the lanthanum tin oxide La2Sn2O7 (P-1) was studied in r²SCAN (remark: with a line 85% as strong at 292 cm⁻¹), where its strongest Raman line between 120 and 400 cm⁻¹ equals 319 cm⁻¹.
A (001) slab of vanadium carbide V5C2 (P-1) was studied in r²SCAN, where its work function equals 4.45 eV.
Ba2CaTeO6 (Fm-3m) was studied in r²SCANh (remark: without LO-TO splitting), where its top optical phonon equals 763 cm⁻¹. In the lab, it shows a highest zone-centre phonon of 748 cm⁻¹ (powder, Raman).
orthorhombic perovskite InLaO3 was studied in r²SCAN, where its lattice thermal conductivity in r2SCAN at 300 K in the best direction equals 3.99 W/(m K).
Within HSE06, Sr3SbBO3 (P63/mmc) is found to have a lattice thermal conductivity in its best direction at 300 K by the Boltzmann equation in HSE06 of 2.57 W/(m K).
Within r²SCAN, the Sr-Pt-Zn compound Sr3PtZn3 (Imm2) is found to have a net moment of 0.00 μB per atom.
CaSnI4 (C2/m) was studied in r²SCAN's bands fitted to HSE06's (with spin-orbit coupling), where its band gap of the bands used, in HSE06 with spin-orbit coupling equals 2.82 eV.
A (111) slab of zirconium tin oxide ZrSnO4 (P2/c) was studied in r²SCAN, where its ionization potential equals 7.20 eV.
Within r²SCAN+rVV10, BiGa2S4 (P4/nnc) is found to have a density of 4.71 g/cm³, an energy above competing phases of -27 meV/atom and a cohesive energy of 3.71 eV/atom.
Y4Ni2InB6 (R-3m) was studied in r²SCAN, where its volume equals 14.4 Å³ per atom.
Within HSEsol, ZnBa2O2Cl2 (C2/m) is found to have a volume of 22.4 Å³ per atom.
the zinc tin fluoride ZnSnF4 (Cmc21) was studied in r²SCANh, where its calculated band gap equals 5.25 eV.
Ru2HoSiC (Cmcm) was studied in phonons alone in PBEsol, at 300 K, where its mean free path of electrons at 300 K equals 4.9 nm.
HoMn6Sn6 (P6/mmm) was studied in r²SCAN (remark: 4f moments left out; the magnetic order is undecided), where its net moment equals 0.00 μB per atom. As measured, HoMn6Sn6 (P6/mmm) has a saturation moment per atom of 0.2508 μB (10 K, magnetization).
Gd3AsO7 (Pnma) was studied in r²SCAN (remark: the magnetic order is undecided), where its net moment equals 0.00 μB per atom.
ThTa2O7 (Imma) was studied in r²SCAN+rVV10, where its volume equals 14.4 Å³ per atom.
the indium molybdenum oxide In2MoO6 (P42/mnm) was studied in DD-r²SCANH with spin-orbit coupling, where its excess of the least direct gap over the band gap by DD-r2SCANH equals 0.00 eV.
Within r²SCAN, the niobium gallium carbide Nb4GaC3 (P63/mmc) is found to have a resistivity at 300 K of a square wire 8 nm wide in r2SCAN, with any correction for spin-orbit coupling of 46.8 μΩ cm, a Drude lifetime of the electrons at 300 K in r2SCAN, with any correction for spin-orbit coupling of 11.3 fs, a phonon-limited resistivity at 77 K by Ziman's formula in r2SCAN, with any correction for spin-orbit coupling of 3.60 μΩ cm, a plasma energy in r2SCAN, with any correction for spin-orbit coupling of 3.50 eV, a rise of the phonon-limited resistivity with temperature at 300 K in r2SCAN, with any correction for spin-orbit coupling of 0.427 % per K and a ratio of the highest to the lowest resistivity by direction in r2SCAN, with any correction for spin-orbit coupling of 1.96.
Within r²SCAN, the gadolinium yttrium oxide Gd5Y3O12 (I212121) is found to have a volume of 15.4 Å³ per atom.
Within r²SCAN+rVV10, a (001) slab of Ti-Cu compound Ti2Cu3 (P4/nmm) is found to have a surface energy of 2.49 J/m².
Within perturbation theory (r²SCAN), γ-In2Se3 (P61) is found to have an electronic permittivity, as AMSET was given it of 6.8.
WCuO3F2 (P21/m) was studied in r²SCAN+U, where its density equals 6.22 g/cm³ and its energy above competing phases equals -14 meV/atom.
the calcium ruthenium oxide Ca4Ru6O19 (I23) was studied in r²SCAN, where its largest atomic moment equals 0.82 μB, its magnetisation equals 0.00 T and its lead of parallel spins over the best other order equals -105 meV per magnetic atom.
the zinc beryllium sulfide Zn3BeS4 (R3m) was studied in r²SCAN+rVV10, where its lattice thermal conductivity in its best direction at 300 K by the Boltzmann equation in r2SCAN equals 21.25 W/(m K).
the Ni-Al compound NiAl2 (Fm-3m) (spin-orbit: if heavy) was studied in r²SCAN, where its logarithmic mean energy of the phonons that couple equals 23.7 meV and its product of λ and the phonons' mean square energy in r2SCAN, with any correction for spin-orbit coupling equals 261 meV².
A (101) slab of Ca-Pd-Ga compound CaPdGa (Pnma) was studied in r²SCAN, where its work function equals 2.76 eV.
Within r²SCAN, a (101) slab of Ti-Pt-Ga compound Ti2PtGa (I4/mmm) is found to have a work function of 4.10 eV.
Within ensemble Monte Carlo (on r²SCAN's valleys corrected by HSE06), the scandium gallium oxide Sc3GaO6 (R-3) (remark: with couplings borrowed from higher states) is found to have an electron mobility along the field by Monte Carlo of 8 cm²/(V s), a mean energy of electrons at 300 kV/cm of 0.050 eV, a mean velocity of electrons over their first 50 nm at 300 kV/cm of 0.163 10⁷ cm/s and a drift velocity of electrons at 300 kV/cm of 0.16 10⁷ cm/s.
Within r²SCAN, the copper niobium oxide CuNbO3 (C2/m) is found to have an electronic permittivity by r2SCAN of 5.78.
ordered Mg0.25Zn0.75Se (P-43m) was studied in r²SCAN, where its lattice thermal conductivity in its best direction at 300 K by the Boltzmann equation in r2SCAN equals 13.24 W/(m K).
the strontium scandium oxide SrSc2O4 (Cmcm) was studied in DD-r²SCANH with spin-orbit coupling, where its calculated band gap equals 5.46 eV.
Within r²SCAN+rVV10 with independent particles and HSE06's gap, at long wavelengths, orthorhombic Sr2Si is found to have a long-wave birefringence by independent particles of 0.039 and a long-wave refractive index by independent particles of 3.54.